Computed values

r2SCAN, Reuss's bound at 300 K predicts that Rh4InAs3 (Imm2) has a Reuss bulk modulus at 300 K by r2SCAN of 161.1 GPa.
r2SCAN, Reuss's bound at 300 K gives W2CoB2 (Immm) a Reuss bulk modulus at 300 K by r2SCAN of 347.1 GPa.
r2SCAN, Reuss's bound at 300 K gives tetragonal zinc orthotitanate a Reuss bulk modulus at 300 K by r2SCAN of 171.4 GPa. Experimentally, Zn2TiO4 (alloy, Fd-3m) has a bulk modulus of 162 GPa (synchrotron XRD in a diamond-anvil cell).
r2SCAN+rVV10, Reuss's bound at 300 K predicts that ordered Mg0.25Cd0.25Zn0.5Te (I-42m) has a Reuss bulk modulus at 300 K by r2SCAN of 44.5 GPa.
r2SCAN, Reuss's bound at 300 K gives Na6Ag7 (R-3m) a Reuss bulk modulus at 300 K by r2SCAN of 30.6 GPa.
r2SCAN+rVV10, Reuss's bound at 300 K predicts that SrMg2Bi2 (P-3m1) has a Reuss bulk modulus at 300 K by r2SCAN of 36.3 GPa.
r2SCAN, Reuss's bound at 300 K gives C15 CaNi2 a Reuss bulk modulus at 300 K by r2SCAN of 93.7 GPa.
r2SCAN, Reuss's bound at 300 K predicts that NdCoSi3 (I4mm) has a Reuss bulk modulus at 300 K by r2SCAN of 120.0 GPa.
r2SCAN, Reuss's bound at 300 K gives karrooite (MgTi2O5) (Cmcm) a Reuss bulk modulus at 300 K by r2SCAN of 169.0 GPa. Measurements on MgTi2O5 (Cmcm) find a bulk modulus of 167 GPa (single crystal, high-pressure single-crystal X-ray diffraction to 8 GPa).
r2SCAN, Reuss's bound at 300 K predicts that Zr6Ni20P13 (P-6) has a Reuss bulk modulus at 300 K by r2SCAN of 195.4 GPa.
r2SCAN, Reuss's bound at 300 K predicts that YZr4N4 (I4/m) has a Reuss bulk modulus at 300 K by r2SCAN of 191.6 GPa.
r2SCAN, Reuss's bound at 300 K predicts that CaNi4B (P6/mmm) has a Reuss bulk modulus at 300 K by r2SCAN of 140.8 GPa.